| Crystal | Symmetry | System | Theory | Volume [Å³ per atom] | experiment |
|---|---|---|---|---|---|
| HfIrCu | Cmcm, no. 63 | +0.8% (010) biaxial strain | vdW-DF3-opt1 | 15.9 | - |
| ZnPd₂Cu | Fm3̄m, no. 225 | +1.6% (110) biaxial strain | CHGNet 0.3.0 (machine-learned potential) | 14.3 | - |
| InGa₆As₅Sb₂ | Imm2, no. 44 | under an applied pressure of 1.5 GPa | PBEsol | 24.5 | - |
| wurtzite-stannite Cu₂CdSiS₄ | - | under an applied pressure of 10 GPa | MACE-MPA-0 (machine-learned potential) | 17.7 | Cu2CdSiS4 (Pmn21) at ambient pressure: volume 19.24 Å³/atom (diffraction) |
| In₄BiSb₃ | P4̄3m, no. 215 | uniaxial [001] strain of +2.4% | r2SCAN | 36.3 | - |
| PbAg2SiS3Se | P1 | - | PET-OMAD-S (machine-learned potential) | 22.0 | - |
| 1T-GeTe₂ | - | - | BEEF-vdW | 29.1 | - |
| ordered HgSe₀.₇₅Te₀.₂₅ | R3m, no. 160 | - | PBEsol | 30.2 | - |
| NiZrO₃ | R3̄, no. 148 | +1% (101̄0) biaxial strain | MACE-MPA-0 (machine-learned potential) | 12.0 | - |
| chalcopyrite CuBSe₂ | I4̄2d, no. 122 | uniaxial [001] strain of -4.5% | PBEsol+D3 | 16.3 | - |
| PbSe | P6₃/mmc, no. 194 | - | LDA | 27.8 | PbSe (Fm-3m): volume 28.45 Å³/atom (120 K, diffraction) |
| MgTaAu2 | I4/mmm | - | PET-OMat-S (machine-learned potential) | 17.9 | - |
| CsMgH₂F | P4/mmm, no. 123 | - | PET-MAD-S 1.6+D3(BJ) (machine-learned potential) | 14.8 | - |
| CaSnTe₂ | P4/mmm, no. 123 | - | SOGGA11 | 31.6 | - |
| rutile SnO₂ | P4₂/mnm, no. 136 | +3.6% (110) biaxial strain | rigid-ion Morse (force field) | 12.7 | unstrained SnO2 (P42/mnm): volume 11.91 Å³/atom (diffraction) |
| HgZn4S3Se2 | R3m | - | PET-OMAD-S (machine-learned potential) | 21.5 | - |
| Ga3AlP2Sb2 | P3m1 | +1% uniaxial strain along [11-20] | r2SCAN | 24.7 | - |
| SrAlF₆ | Fm3̄m, no. 225 | - | PBEsol | 18.5 | - |
| enargite-type Cu₃PS₄ | - | - | PBEsol | 16.7 | volume 17.52 Å³/atom (diffraction) |
| VMoS₃Se | P1, no. 1 | - | HSE06+D3(BJ) | 16.5 | - |
| In₅N₂PSbAs | Cm, no. 8 | - | HSE03 | 22.8 | - |
| CuCNS | P63mc | -0.5% biaxial strain in the (10-10) plane | optPBE-vdW | 17.7 | unstrained CuCNS (Pbca): volume 16.53 Å³/atom (diffraction) |
| Cr₄In | P1̄, no. 2 | - | r2SCAN | 13.0 | - |
| SrAl₂PtPb | I4mm, no. 107 | - | r2SCAN+SOC | 22.8 | - |